Ti3Co20B6 (Fm-3m), compare: mixture / RPBE / GGA-RPBE energy gap: 0.00 eV
L12 TiAl3 (Pm-3m), compare: structure / RPBE / GGA-RPBE energy gap: 0.00 eV; vs expt.: TiAl3 (phase not stated): band gap = 0 eV (metallic, no gap)
trirutile magnesium tantalate, compare: structure / RPBE / GGA-RPBE energy gap: 2.89 eV; vs expt.: band gap = 4.28 eV (absorption edge in optical transmission)
YZrBi (I4/mmm), compare: mixture / RPBE / GGA-RPBE energy gap: 0.00 eV